Calculated properties

[r2SCAN] cubic Hf4C3N [Pm-3m]: volume = 12.2 Å³/atom
[AM05] orthorhombic InCuAgIr [Pmmm]: volume = 15.3 Å³/atom
[LDA] fcc Ca, under 4 GPa: volume = 32.1 Å³/atom; vs experiment: Ca (Fm-3m) at ambient pressure: volume = 43.63 Å³/atom (299 K, diffraction)
[MEAM (force field)] tetragonal NiFeMn2 [P4/mmm]: volume = 11.9 Å³/atom
[PBEsol] trigonal In6N5P [P3m1], under biaxial strain of +0.8% in the (0001) plane: volume = 17.0 Å³/atom
[MACE-MPA-0 (machine-learned potential)] AlScO3 perovskite [Pnma], -3% [001] uniaxial strain: volume = 9.4 Å³/atom; vs experiment: unstrained AlScO3 (Pnma): volume = 9.30 Å³/atom (293 K, diffraction)
[PBEsol] orthorhombic CoCdF4 [Cmmm]: volume = 13.3 Å³/atom
[PBEsol] tetragonal SnHgSeTe [P4/mmm]: volume = 26.7 Å³/atom
[PBEsol] orthorhombic NiFe4 [Fmmm], under biaxial strain of +2% in the (001) plane: volume = 11.1 Å³/atom
[PBE] SnSi2O6 [C222]: volume = 16.4 Å³/atom
[r2SCAN] orthorhombic NbHf2VC4 [Pmmm], under biaxial strain of -2% in the (001) plane: volume = 11.0 Å³/atom
[rSCAN] trigonal AlInCu2O4 [P-3m1]: volume = 11.7 Å³/atom
[PET-OMat-S+D3(BJ) (machine-learned potential)] rhombohedral MoSTe [R3m], +1% [1-100] uniaxial strain: volume = 20.2 Å³/atom
[PET-OMAD-S (machine-learned potential)] monoclinic Al2Ga3InP6 [Cm], under biaxial strain of +1.6% in the (100) plane: volume = 21.6 Å³/atom
[PET-MAD-S 1.6 (machine-learned potential)] Pb8SeTe7 [C2/m]: volume = 34.4 Å³/atom
[MACE-MPA-0 (machine-learned potential)] monoclinic Al2ZnNiBe2 [Pm]: volume = 13.2 Å³/atom
[PET-OMat-S (machine-learned potential)] orthorhombic Al2Ni2ZrHf [Amm2], under biaxial strain of -2% in the (001) plane: volume = 15.5 Å³/atom
[PET-OMAD-S (machine-learned potential)] delafossite TaCuN2, under biaxial strain of +1.6% in the (10-10) plane: volume = 12.5 Å³/atom; vs experiment: unstrained TaCuN2 (R-3m): volume = 12.38 Å³/atom (293 K, diffraction)
[MACE-MPA-0 (machine-learned potential)] trigonal SnCdBaH2 [P3m1]: volume = 21.1 Å³/atom
[r2SCAN] fcc Co: volume = 10.9 Å³/atom; vs experiment: volume = 11.13 Å³/atom (291 K, diffraction)
[optB88-vdW] 2H-SiC [P63mc]: volume = 10.5 Å³/atom; vs experiment: volume = 10.34 Å³/atom (diffraction)
[PBEsol] monoclinic InBAlN3 [P21]: volume = 9.9 Å³/atom
[PBEsol] orthorhombic NbTaAl2O8 [Pnc2]: volume = 10.0 Å³/atom
[PET-OMAD-S (machine-learned potential)] monoclinic Nb4TaHfN6 [Pm]: volume = 10.6 Å³/atom